Computed values

r²SCAN with spin-orbit coupling gives OPb in R3, no. 146 a Rashba coefficient of the conduction edge in r2SCAN of 0.76 eV Å, a share of the conduction edge's spins on one axis in r2SCAN of 45 %, an overall share of the conduction edge's spins on one axis in r2SCAN of 39 % and a valley splitting of the valence edge in r2SCAN of 0.000 meV.
r2SCAN predicts that K2ZnPtF6 in Fm-3m has a calculated band gap of 1.45 eV.
r2SCAN predicts that Au$_{3}$Pd$_{4}$Sn$_{2}$Zn$_{3}$ in P$\bar{3}$m1, no. 164 (no spin) has a shear modulus of 14 GPa and a Young's modulus of 41 GPa.
r2SCAN predicts that NaBa$_{2}$CmTe$_{4}$ in I4/mmm, no. 139 has a volume of 39.3 Å³/atom.
r²SCAN+U gives Co$_{2}$O$_{5}$Pt in C2/c, no. 15 a formation energy of -0.95 eV/atom.
PBE gives F$_{7}$LiNa$_{6}$ in R$\bar{3}$, no. 148 a net magnetic moment of 0.00 μB/atom.
r2SCAN gives AlBaN$_{3}$Np in Cmcm, no. 63 a net magnetic moment of 0.00 μB/atom.
r2SCAN predicts that CoBe3 in Fm-3m has a net magnetic moment of 0.00 μB/atom.
HSE06 predicts that Bi$_{2}$O$_{6}$Pb in P$\bar{3}$1m, no. 162 has a calculated least direct gap of 1.81 eV.
r2SCAN predicts that Tm6TlIn in Fm-3m (remark: 4f moments left out) has a largest atomic moment of 0.35 μB, a magnetisation of 0.17 T, a size of the spin polarisation at Fermi level of 51 % and a lead of parallel spins over the best other order of 19 meV per magnetic atom.
HSE06 predicts that B$_{8}$I$_{6}$S$_{3}$Se$_{12}$ in P6$_{3}$/m, no. 176 has a calculated least direct gap of 2.09 eV.
r²SCAN+U predicts that FeLiMnO$_{3}$ in C222, no. 21 has a volume of 11.7 Å³/atom.
When CrN (Fm-3m) is measured, the formation enthalpy is -117.2 kJ/mol (298 K). PBE gives CrN in R$\bar{3}$m, no. 166 a formation energy of -0.46 eV/atom.
r2SCAN gives Li2ZrV2O5 in P-1 a calculated band gap of 0.64 eV.
In the lab, AgCs2NbS4 (Fddd) shows a volume of 32.21 Å³/atom (diffraction). r²SCAN+rVV10 predicts that AgCs$_{2}$NbS$_{4}$ in I$\bar{4}$, no. 82 has a volume of 31.4 Å³/atom.
r²SCAN+U gives BaNiO6PoSr in No. 82 a largest atomic moment of 1.65 μB, a magnetisation of 0.00 T and a lead of parallel spins over the best other order of -57.6 meV per magnetic atom.
When BaUS3 (Pnma) is measured, the volume is 27.70 Å³/atom (100 K, diffraction). r2SCAN gives BaUS3 in Pnma a volume of 28.5 Å³/atom.
r²SCAN+U gives O$_{7}$Sr$_{3}$TiV in I4mm, no. 107 a formation energy of -3.20 eV/atom.
r2SCAN predicts that BiF$_{4}$K in P2$_{1}$/m, no. 11 has a volume of 15.2 Å³/atom.
PBE predicts that α-IrV in Cmmm, no. 65 has a shear modulus of 117.3 GPa and a Young's modulus of 308 GPa.
r2SCAN predicts that ZnSi3C2N2 in P-4m2 has a formation energy of -0.57 eV/atom.
r2SCAN gives Cu$_{2}$Mn$_{4}$Se$_{5}$ in Cm, no. 8 a density of 4.90 g/cm³, an energy above competing phases of 36 meV/atom and a cohesive energy of 3.72 eV/atom.
r2SCAN gives ScTaO4 in P-1 (no spin) a volume of 10.9 Å³/atom.
PBE predicts that BPbSc$_{3}$ in Pm$\bar{3}$m, no. 221 has a formation energy of -0.53 eV/atom.
r²SCAN+rVV10 predicts that BiCoSb$_{3}$U$_{2}$ in P$\bar{4}$m2, no. 115 has a net magnetic moment of 0.00 μB/atom.
r2SCAN gives BeCCaF$_{2}$O$_{3}$ in Pm, no. 6 (no spin) a density of 2.68 g/cm³ and a cohesive energy of 5.83 eV/atom.
HSE06 gives Br$_{6}$NbTe$_{2}$ in P$\bar{1}$, no. 2 a calculated least direct gap of 1.58 eV.
r2SCAN predicts that AsEuFMg in P4/nmm, no. 129 (remark: the magnetic order is undecided) has a largest atomic moment of 6.75 μB, a magnetisation of 1.01 T, a size of the spin polarisation at Fermi level of 100 % and a lead of parallel spins over the best other order of 1 meV per magnetic atom.
r2SCAN predicts that CN$_{6}$O$_{20}$Pr$_{10}$Si$_{6}$ in P1, no. 1 has a volume of 13.8 Å³/atom.
HSEsol gives NaRbS$_{2}$Zn in C2/c, no. 15 a calculated least direct gap of 3.40 eV, a density of 3.18 g/cm³ and an energy above competing phases of 13 meV/atom.
r²SCAN+rVV10 gives I$_{7}$Tl in Pba2, no. 32 a formation energy of -0.17 eV/atom.
r2SCAN gives Pt5ZnSi in P4/mmm a volume of 15.2 Å³/atom.